| Formula | Space group | Case | Method | Remark | Result | measured |
|---|---|---|---|---|---|---|
| Al1 In3 N4 | No. 6 | ε_[100] = -1%, uniaxial | PBE0@PBE | - | theoretical band gap 2.03 eV | - |
| Co1 Rh1 Ru1 Ta1 | No. 47 | - | PET-OMat-S (machine-learned potential) | - | enthalpy of formation -0.32 eV/atom | - |
| Ga5AlN6 | Cm | - | DFT (PBEsol) | - | theoretical minimum direct energy gap 2.215 eV | - |
| Ge1 O4 Sn1 | No. 88 | - | GW (G₀W₀@PBE) | - | theoretical band gap 2.41 eV | - |
| Al1 Cd2 Ni1 | No. 6 | - | DFT (PBEsol) | - | enthalpy of formation -0.07 eV/atom | - |
| Cu2CdSnO4 | C2/m | -2% biaxial strain in the (001) plane | DFT (PBEsol) | - | atomic volume 13.6 Å³/atom | - |
| YGaN2 | P3m1 | - | DFT (PBEsol) | - | ρ_calc 5.304 g cm⁻³; ⟨dNN⟩ 2.019 Å; unit-cell parameter a 3.518 Å; c lattice constant 5.452 Å; ⟨dNN⟩ (Y site, 4-fold coordination) 2.194 Å | - |
| Ga4P3As | Cm | - | GFN1-xTB (tight binding) | - | atomic volume 22.8 Å³/atom | - |
| Fe1 Pt1 | No. 221 | - | PET-OMat-S (machine-learned potential) | not the ground state | atomic volume 14.2 Å³/atom | Fe1 Pt1 (P4/mmm): volume = 13.70 Å³/atom (diffraction) |
| Ge1 Sb1 Sc1 Te4 | - | ultrathin sheet | DFT (PBE) | doubtful | E_vac − E_VBM 5.57 eV | - |
| silver | No. 225 | - | DFT (PBEsol) | doubtful | ⟨dNN⟩ 2.866 Å; ⟨dNN⟩ (Ag site, 12-fold coordination) 2.866 Å | - |
| As1 Nb1 O4 | No. 33 | ε_[001] = +2.4%, uniaxial | DFT (PBEsol) | - | unit-cell parameter a 5.432 Å; b 4.873 Å; c lattice constant 12.10 Å; ρ_calc 4.808 g cm⁻³; ⟨dNN⟩ 1.859 Å; shortest Nb–X distance (X in the first shell) 1.849 Å | - |
| Cr1 N2 Ti1 | No. 156 | - | DFT (PBE) | - | atomic volume 11.5 Å³/atom | - |
| InAlN2 | R-3m | - | DFT (PBE) | - | lowest optical phonon frequency at Γ (imaginary shown as negative) 176.5 cm-1; ε∞ (isotropic average) 7.576; mean long-wavelength refractive index 2.752; optical birefringence (extraordinary minus ordinary) 0.142 | - |
| GaAlN2 | P3m1 | +1% uniaxial strain along [0001] | GW (G₀W₀@PBE) | - | theoretical band gap 4.05 eV | - |
| Cl4 Cu1 Sb1 | No. 10 | - | PBE+D3(BJ) | - | ρ_calc 3.665 g cm⁻³; ⟨dNN⟩ 2.581 Å; unit-cell parameter a 5.919 Å; b 3.760 Å; c lattice constant 6.684 Å; lattice angle β of the conventional cell 94.90 ° | - |